When GeSi5 [P2/m] (at 2 GPa) is calculated with DFT-PBEsol, the theoretical smallest valence-to-conduction band gap at the same k-point is 0.532 eV.
When Cd1 O6 Sn5 [Cm] (ε = +1.5% along [100], all other strain components zero) is calculated with HSE06+D3(BJ), the theoretical energy band gap is 0.92 eV.
When ordered PbHf0.5Ti0.5O3 [R3m] is calculated with DFT-PBE, the electron effective mass m* is 1.23 m0.
We ran PET-OMAD-S (machine-learned potential) on HfNbSi2 [Pmc21] and found that its polycrystalline shear modulus in the Voigt-Reuss-Hill approximation is 95.63 GPa and its VRH Young's modulus is 238.6 GPa.
We ran PBE+D3 on demicheleite-(Br) (BiSBr) [Pnma] (+3% biaxial strain in the (100) plane) and found that its electron effective mass m* is 0.39 m0.
We ran DFT-PBE on Ge1 Se1 Sn2 Te2 [P-3m1] (remark: doubtful) and found that its polycrystalline shear modulus in the Voigt-Reuss-Hill approximation is 32.29 GPa, its VRH Young's modulus is 78.22 GPa, its stiffness matrix element C11 is 86.23 GPa, its stiffness matrix element C12 is 18.77 GPa, its stiffness matrix element C13 is 30.85 GPa and its stiffness matrix element C33 is 72.72 GPa.
When O4 Ti1 V1 [P21/m] (ε = -3% along [010], all other strain components zero) is calculated with DFT-PBEsol, the total magnetic moment per atom is 0.17 μB per atom.
When Ge1 Ni1 Pd1 Si1 [P21/m] (+3% (001) biaxial strain) is calculated with vdW-DF-cx, the theoretical energy band gap is 0.00 eV.
When wurtzite AlN [P63mc] is calculated with DFT-PBEsol, the polycrystalline shear modulus in the Voigt-Reuss-Hill approximation is 119.8 GPa, the VRH Young's modulus is 300.1 GPa, the stiffness matrix element C11 is 381.3 GPa, the stiffness matrix element C12 is 137.7 GPa and the stiffness matrix element C13 is 107.4 GPa. As measured, AlN (P63mc) has a shear modulus of 131 GPa (ceramic, average over several tests, plate impact tests), a Young's modulus of 350 GPa (hexagonal, ceramic, approximate), a C11 of 410.5 GPa (single crystal, ultrasonic pulse-echo), a C12 of 149 GPa (wurtzite, 298 K) and a C13 of 99 GPa.
We ran r2SCAN+rVV10 on ordered W0.5Mo0.5PCl [P-6m2] and found that its DOS within ~0.2 eV of E_F is 0.640 states/eV per atom.
When Cu [Fm-3m] is calculated with DFT-PBEsol, the stiffness matrix element C44 is 91.76 GPa. Experimentally, Cu (Fm-3m) has a C44 of 75 GPa (cubic, single crystal, 298 K).
When Co1 Lu4 Sn8 [Pmm2] (ε_biax = +1% in the (001) plane, all other strains zero) is calculated with DFT (r2SCAN), the mean distance to the closest neighbouring atom is 2.899 Å, the shortest Sn–neighbor distance in the first coordination shell is 2.421 Å and the maximum first-shell bond length around tin is 3.746 Å.
When Cu2 Ga1 O4 Sc1 [C2/m] is calculated with SevenNet-l3i5+D3(BJ) (machine-learned potential), the average volume per atom is 11.9 A^3/atom.
We ran DFT (r2SCAN) on NaLaTi2O6 [P4/mmm] and found that its average volume per atom is 11.7 A^3/atom.
We ran DFT-PBEsol on ZrNbO4 [P4/mmm] and found that its DOS within ~0.2 eV of E_F is 0.715 states/eV per atom.
We ran rev-vdW-DF2 on ordered In0.25Ga0.75Se [Cm] (+1.6% (100) biaxial strain) and found that its E_strained − E_unstrained is 3.546 meV per atom and its average in-plane stress (tensile positive) is 1.392 GPa.
We ran DFT-PBEsol on B2 MgAg and found that its lattice constant a is 3.282 Å, its D_calc is 6.209 g cm⁻³ and its mean distance to the closest neighbouring atom is 2.842 Å. In the lab, MgAg (Pm-3m) shows a = 3.305 Å (CsCl type (B2)) and a density of 6.089 g/cm³ (beta', single crystal, 150 K).
We ran DFT (LDA) on VMoSSe3 [P3m1] and found that its maximum site-projected spin moment is 0.136 Bohr magnetons.
When Bi1 P1 Se4 [Cm] is calculated with DFT-PBE, the D_calc is 4.592 g cm⁻³, the mean distance to the closest neighbouring atom is 2.468 Å, the lattice constant a is 13.08 Å, the unit cell dimension b is 4.124 Å, the c lattice constant is 8.141 Å and the lattice parameter β (conventional cell) is 113.8 °.
We ran TPSS on Ge1 Sb2 Te4 [R-3m] (remark: doubtful: it includes the strain energy of another functional's geometry) and found that its energy difference ΔE with respect to the I-4m2 phase is 23.36 meV per atom.
When ordered SnS1.75Se0.25 [P3m1] (uniaxial strain ε = +1.5% along [0001]) is calculated with PBEsol+D3(BJ), the hole effective mass m_h* harmonically averaged over directions is 0.532 m0.
We ran DFT (LDA) on Ge2 Sc2 Se5 [P-3m1] and found that its average volume per atom is 22.1 A^3/atom.
When A-type Sc2O3 is calculated with DFT-PBEsol, the polycrystalline shear modulus in the Voigt-Reuss-Hill approximation is 39.88 GPa, the VRH Young's modulus is 111.5 GPa, the stiffness matrix element C11 is 298.6 GPa, the stiffness matrix element C12 is 172.9 GPa and the stiffness matrix element C13 is 129.4 GPa. When Sc2O3 (Ia-3) is measured, the shear modulus is 90.5 GPa (on a polycrystal) and the Young's modulus is 229 GPa (powder, sonic resonance).
We ran DFT (LDA) on HfSnO4 [Cmmm] and found that its hole effective mass m_h* harmonically averaged over directions is 1.637 m0.